* Au₈Cu (#139): EAM (force field) shear modulus (Hill average) 16.71 GPa, Young's modulus (Hill average) 48.61 GPa, elastic constant C11 218.3 GPa, elastic constant C12 140.3 GPa, elastic constant C13 170.8 GPa, elastic constant C33 195.9 GPa
* TaPtAl (F-43m): r2SCAN shear modulus (Hill average) 88.40 GPa, Young's modulus (Hill average) 229.6 GPa, elastic constant C11 279.8 GPa, elastic constant C12 144.9 GPa, elastic constant C44 106.0 GPa, Poisson's ratio (Hill average) 0.298
* Sr₂PtIn₆ (#164): PET-OMat-S (machine-learned potential) shear modulus (Hill average) 13.56 GPa, Young's modulus (Hill average) 36.92 GPa, elastic constant C11 66.25 GPa, elastic constant C12 25.01 GPa, elastic constant C13 40.24 GPa, elastic constant C33 56.06 GPa
* Pd₂AgSn₄ (#166): MACE-MPA-0 (machine-learned potential) shear modulus (Hill average) 18.89 GPa, Young's modulus (Hill average) 51.71 GPa, elastic constant C11 85.69 GPa, elastic constant C12 56.55 GPa, elastic constant C13 48.91 GPa, elastic constant C33 111.0 GPa
* Ti₄InSbN₂ (#187): MACE-MPA-0 (machine-learned potential) shear modulus (Hill average) 80.23 GPa, Young's modulus (Hill average) 204.9 GPa, elastic constant C11 259.4 GPa, elastic constant C12 99.75 GPa, elastic constant C13 96.00 GPa, elastic constant C33 276.1 GPa
* NiPtBi₃ (#11): MACE-MPA-0 (machine-learned potential) shear modulus (Hill average) 19.89 GPa, Young's modulus (Hill average) 53.52 GPa, highest zone-centre vibration of the computed cell 165.8 cm⁻¹, Poisson's ratio (Hill average) 0.345, longitudinal speed of sound in a polycrystal 2.635 km/s, transverse speed of sound in a polycrystal 1.280 km/s
* MnAl₂O₄ spinel: HSE06 (remark: not the ground state) shear modulus (Hill average) 85.86 GPa, Young's modulus (Hill average) 225.6 GPa, elastic constant C11 272.5 GPa, elastic constant C44 118.7 GPa, largest spin moment on one atom 4.519 μB, transverse speed of sound in a polycrystal 4.541 km/s [observed: shear modulus = 88.7 GPa (single crystal, Brillouin scattering), C11 = 271.3 GPa (single crystal, Brillouin scattering), C44 = 124.9 GPa (single crystal, Brillouin scattering), ordered moment = 3.58 μB (spinel, for Mn, 4.2 K, tetrahedral site, inversion 0.042, not corrected for inversion, neutron diffraction)]
* NiAl12 (Im-3): MACE-MPA-0 (machine-learned potential) shear modulus (Hill average) 28.67 GPa, Young's modulus (Hill average) 76.71 GPa, elastic constant C11 123.5 GPa, elastic constant C12 56.69 GPa, elastic constant C44 25.89 GPa, Poisson's ratio (Hill average) 0.338
* NbW₂AlN₄ (#156): PET-OMat-S (machine-learned potential) (remark: doubtful: the cell is unstable against strain in DFT) shear modulus (Hill average) 34.36 GPa, Young's modulus (Hill average) 98.32 GPa, elastic constant C11 285.2 GPa, elastic constant C12 187.4 GPa, elastic constant C13 185.2 GPa, elastic constant C33 512.5 GPa
* Sr₈S₂TeSe₅ (#71): MACE-MPA-0+D3(BJ) (machine-learned potential) shear modulus (Hill average) 29.93 GPa, Young's modulus (Hill average) 73.64 GPa, highest zone-centre vibration of the computed cell 195.0 cm⁻¹, energy of mixing from Sr4SSe3 and Sr4STe3 in the Cmmm structure 6.133 meV/atom, Poisson's ratio (Hill average) 0.230, longitudinal speed of sound in a polycrystal 4.380 km/s
* Fe₁₁Si (#65): r2SCAN (remark: doubtful) shear modulus (Hill average) 61.68 GPa, Young's modulus (Hill average) 165.3 GPa, Poisson's ratio (Hill average) 0.340, longitudinal speed of sound in a polycrystal 5.756 km/s, transverse speed of sound in a polycrystal 2.832 km/s, elastic Debye temperature 418.7 K
* Ti₅VRh₆ (#71): PET-OMat-S (machine-learned potential) shear modulus (Hill average) 70.25 GPa, Young's modulus (Hill average) 187.4 GPa, Poisson's ratio (Hill average) 0.334, longitudinal speed of sound in a polycrystal 5.754 km/s, transverse speed of sound in a polycrystal 2.874 km/s, elastic Debye temperature 391.2 K
* Ag₂AlGaTe₄ (#7): PET-OMat-S (machine-learned potential) shear modulus (Hill average) 13.02 GPa, Young's modulus (Hill average) 35.01 GPa, highest zone-centre vibration of the computed cell 322.7 cm⁻¹, energy of mixing from AgAlTe2 and AgGaTe2 in the Pmn21 structure -0.860 meV/atom, Poisson's ratio (Hill average) 0.344, longitudinal speed of sound in a polycrystal 3.203 km/s
* Hf₃Ti₂C₂N₃ (#44): PET-OMat-S (machine-learned potential) shear modulus (Hill average) 162.8 GPa, Young's modulus (Hill average) 399.6 GPa, Poisson's ratio (Hill average) 0.228, longitudinal speed of sound in a polycrystal 6.691 km/s, transverse speed of sound in a polycrystal 3.974 km/s, elastic Debye temperature 585.0 K [observed: Hf3Ti2C2N3 (alloy, Fm-3m): Poisson's ratio = 0.2 (sound velocity)]
* CsPdTe (#12): SevenNet-0 (machine-learned potential) shear modulus (Hill average) 4.57 GPa, Young's modulus (Hill average) 12.30 GPa, Poisson's ratio (Hill average) 0.345, longitudinal speed of sound in a polycrystal 1.889 km/s, transverse speed of sound in a polycrystal 0.918 km/s, elastic Debye temperature 91.82 K
* Mg₂Y₂Rh₄SnSi₃ (#8): PET-OMat-S (machine-learned potential) shear modulus (Hill average) 53.41 GPa, Young's modulus (Hill average) 137.0 GPa, highest zone-centre vibration of the computed cell 358.8 cm⁻¹, energy of mixing from MgYRh2Sn2 and MgYRh2Si2 in the P-3m1 structure 4.676 meV/atom, Poisson's ratio (Hill average) 0.283, longitudinal speed of sound in a polycrystal 5.195 km/s
* BaSr₂Zn₄ (#71): PET-OMat-S (machine-learned potential) shear modulus (Hill average) 10.26 GPa, Young's modulus (Hill average) 27.05 GPa, Poisson's ratio (Hill average) 0.319, longitudinal speed of sound in a polycrystal 2.958 km/s, transverse speed of sound in a polycrystal 1.526 km/s, elastic Debye temperature 162.1 K
* Rb₄Al₃InGa₂ (#44): PET-OMat-S (machine-learned potential) shear modulus (Hill average) 12.55 GPa, Young's modulus (Hill average) 30.41 GPa, highest zone-centre vibration of the computed cell 370.6 cm⁻¹, energy of mixing from Rb4Al5In and Rb4InGa5 in the Imm2 structure -16.98 meV/atom, Poisson's ratio (Hill average) 0.212, longitudinal speed of sound in a polycrystal 3.176 km/s
* ZrNiCuAl (#187): EAM (force field) shear modulus (Hill average) 24.79 GPa, Young's modulus (Hill average) 69.00 GPa, elastic constant C11 136.6 GPa, elastic constant C12 106.9 GPa, elastic constant C13 74.56 GPa, elastic constant C33 170.3 GPa
* YRhZn (#189): MACE-MPA-0 (machine-learned potential) shear modulus (Hill average) 32.07 GPa, Young's modulus (Hill average) 85.19 GPa, elastic constant C11 115.8 GPa, elastic constant C12 53.12 GPa, elastic constant C13 73.62 GPa, elastic constant C33 113.8 GPa
* SrBiAs (#63): MACE-MPA-0 (machine-learned potential) shear modulus (Hill average) 15.89 GPa, Young's modulus (Hill average) 41.20 GPa, Poisson's ratio (Hill average) 0.297, longitudinal speed of sound in a polycrystal 2.873 km/s, transverse speed of sound in a polycrystal 1.545 km/s, elastic Debye temperature 163.7 K
* Y₄AlS₆ (#5): PET-MAD-S 1.6 (machine-learned potential) shear modulus (Hill average) 43.51 GPa, Young's modulus (Hill average) 102.1 GPa, highest zone-centre vibration of the computed cell 319.9 cm⁻¹, energy of mixing from Al5S6 and Y5S6 in the C2/m structure 54.21 meV/atom, Poisson's ratio (Hill average) 0.173, longitudinal speed of sound in a polycrystal 5.287 km/s
* Ag₂HgSiS₄ (#31): PET-OMat-S (machine-learned potential) shear modulus (Hill average) 16.96 GPa, Young's modulus (Hill average) 45.99 GPa, highest zone-centre vibration of the computed cell 489.8 cm⁻¹, Poisson's ratio (Hill average) 0.356, longitudinal speed of sound in a polycrystal 3.826 km/s, transverse speed of sound in a polycrystal 1.811 km/s
* In₅AsSb₄ (#8): MACE-MPA-0+D3(BJ) (machine-learned potential) shear modulus (Hill average) 17.17 GPa, Young's modulus (Hill average) 45.83 GPa, Poisson's ratio (Hill average) 0.334, Vickers hardness (empirical estimate) 2.593 GPa, longitudinal speed of sound in a polycrystal 3.498 km/s, transverse speed of sound in a polycrystal 1.746 km/s
* TaNbCrFe (#99): PET-OMat-S (machine-learned potential) shear modulus (Hill average) 72.51 GPa, Young's modulus (Hill average) 194.0 GPa, elastic constant C11 328.4 GPa, elastic constant C12 137.2 GPa, elastic constant C13 127.2 GPa, elastic constant C33 355.8 GPa
* MgCu₂SiS₂TeSe (#8): optPBE-vdW shear modulus (Hill average) 23.72 GPa, Young's modulus (Hill average) 62.65 GPa, highest zone-centre vibration of the computed cell 416.4 cm⁻¹, Poisson's ratio (Hill average) 0.321, longitudinal speed of sound in a polycrystal 4.630 km/s, transverse speed of sound in a polycrystal 2.378 km/s
* ZrNbSb (#62): MACE-MPA-0 (machine-learned potential) shear modulus (Hill average) 57.47 GPa, Young's modulus (Hill average) 153.4 GPa, Poisson's ratio (Hill average) 0.335, longitudinal speed of sound in a polycrystal 5.342 km/s, transverse speed of sound in a polycrystal 2.660 km/s, elastic Debye temperature 322.9 K
* Zr2SSe3 (Pmn21): PET-OMAD-S+D3(BJ) (machine-learned potential) shear modulus (Hill average) 25.79 GPa, Young's modulus (Hill average) 64.19 GPa, Poisson's ratio (Hill average) 0.244
* Ba₂Au₄ZnGe₃ (#115): PET-OMat-S (machine-learned potential) shear modulus (Hill average) 21.17 GPa, Young's modulus (Hill average) 56.91 GPa, elastic constant C11 97.02 GPa, elastic constant C12 28.96 GPa, elastic constant C13 53.04 GPa, elastic constant C33 86.18 GPa
* KBiSeTe (R3m): PET-OMAD-S (machine-learned potential) shear modulus (Hill average) 17.20 GPa, Young's modulus (Hill average) 43.27 GPa, elastic constant C11 55.59 GPa, elastic constant C12 16.64 GPa, elastic constant C13 19.29 GPa, elastic constant C33 46.71 GPa
* Hf₂ZrTiN₂ (#38): MACE-MPA-0 (machine-learned potential) shear modulus (Hill average) 73.57 GPa, Young's modulus (Hill average) 196.5 GPa, Poisson's ratio (Hill average) 0.335, longitudinal speed of sound in a polycrystal 5.525 km/s, transverse speed of sound in a polycrystal 2.751 km/s, elastic Debye temperature 373.3 K
* Cd2BiSbO6 (R3): SevenNet-l3i5 (machine-learned potential) shear modulus (Hill average) 35.94 GPa, Young's modulus (Hill average) 96.65 GPa, elastic constant C11 188.0 GPa, elastic constant C12 108.9 GPa, elastic constant C13 65.51 GPa, elastic constant C33 121.1 GPa